Ge2Si5C5 [Cm, no. 8] by SevenNet-0 (machine-learned potential) => formation energy 0.40 eV per atom
SnSiO4 [Cmmm], on the lattice of GeSiO4 by r2SCAN+D3(BJ) => theoretical band gap 5.06 eV
SrPbTi2O6 [P4/mmm] by PBE (remark: doubtful: it includes the strain energy of another functional's geometry) => formation energy -2.68 eV per atom
L12 trinickel aluminide by LAK => density of states within about 0.2 eV of the Fermi level 0.441 states/eV per atom, mean Fermi velocity 3.462 10⁵ m/s, spin polarisation near the Fermi level -44.60 %, largest spin moment on one atom 0.422 μB [experimental value: ordered moment 0.075 μB (cubic Cu3Au type (L1_2), for Ni, magnetisation)]
Ti3NiSi4 [Pm, no. 6] by PBE => density of states within about 0.2 eV of the Fermi level 0.513 states/eV per atom
Ti3SiO4 [Imm2, no. 44] by PBEsol => lattice constant a 2.736 Å, lattice constant b 11.83 Å, lattice constant c 5.031 Å, density 4.807 g/cm³, mean distance to the nearest neighbour 2.073 Å
AlNbC2 [P3m1, no. 156] by PBE (remark: doubtful: it includes the strain energy of another functional's geometry) => formation energy 0.03 eV per atom
copper antimony disulphide [R-3m, no. 166] by PET-OMAD-S (machine-learned potential) => shear modulus (Hill average) 21.96 GPa, Young's modulus (Hill average) 60.70 GPa, elastic constant C11 110.2 GPa, elastic constant C12 72.24 GPa, elastic constant C13 71.41 GPa, elastic constant C33 121.7 GPa
ordered Sn0.25Si0.25Ge0.5 [P-4m2, no. 115], +1% biaxial strain in the (001) plane by RPBE => volume 26.8 Å³ per atom
In2AlAs3 [I-4m2], -3% uniaxial strain along [110], other dimensions held by r²SCAN => lowest optical phonon at the zone centre (negative if imaginary) 50.79 cm⁻¹
ordered Sc0.75Al0.25N [Cmmm, no. 65], +1% uniaxial strain along [001] by CHGNet 0.3.0 (machine-learned potential) => volume 10.8 Å³ per atom
Ti [Im-3m] by revPBE (remark: doubtful: the cell is unstable against strain in DFT) => elastic constant C11 85.20 GPa, elastic constant C12 112.6 GPa, elastic constant C44 40.85 GPa
AuLiTe4 [P2/c] by r²SCAN => volume 29.9 Å³ per atom
NbSTe [F-43m, no. 216] by HSE06 => theoretical band gap 0.00 eV
Ag2MgGeS4 [I-4, no. 82] by PBE+D3(BJ) => formation energy -0.60 eV per atom
Cu2O [Pn-3m] by r²SCAN => theoretical band gap 0.77 eV [experimental value: band gap 2.1 eV (direct)]